TiTaMo (Imma), +5.4% shear strain between [100] and [001] by r2SCAN+rVV10 => density of states within about 0.2 eV of the Fermi energy 0.798 states/eV per atom
AuTlTe2 (I-4m2, #119), -2.25% biaxial strain parallel to (001) by DFT-PBEsol (remark: doubtful: the average over energy may be far from the value at the Fermi level itself, and can even change the other way) => density of states within about 0.2 eV of the Fermi energy 0.477 states/eV per atom
CaCu5-type LaCo5 by DFT-r2SCAN => density of states within about 0.2 eV of the Fermi energy 1.308 states/eV per atom, spin polarisation in the vicinity of the Fermi level -76.90 %, maximum local spin moment 1.776 Bohr magnetons [experimental value: ordered moment = 1.6 μB (for Co, 293 K, time-of-flight neutron powder diffraction)]
VTe2, sheet, +3% biaxial strain in its plane by DFT (LDA) (remark: doubtful) => density of states within about 0.2 eV of the Fermi energy 0.816 states/eV per atom, ΔE vs. the undeformed cell 14.15 meV atom⁻¹
TiNbRu2 (P4/mmm, #123), +2% biaxial strain parallel to (001) by WC => density of states within about 0.2 eV of the Fermi energy 0.918 states/eV per atom, average Fermi velocity 3.489 10⁵ m/s
rutile MoO2 (P42/mnm), +2.4% uniaxial strain along [001] by DFT-PBE (remark: doubtful) => density of states within about 0.2 eV of the Fermi energy 0.248 states/eV per atom, spin polarisation in the vicinity of the Fermi level 78.85 %
hcp Ti, +1.5% [1-100] uniaxial strain, lateral dimensions fixed by DFT-PBE => density of states within about 0.2 eV of the Fermi energy 1.109 states/eV per atom, ΔE vs. the undeformed cell 2.077 meV atom⁻¹, uniaxial normal stress (compression negative) 2.478 GPa
CuInSn2 (P-3m1), on the lattice of AuInSn2 by DFT-PBEsol => density of states within about 0.2 eV of the Fermi energy 0.383 states/eV per atom, average Fermi velocity 8.873 10⁵ m/s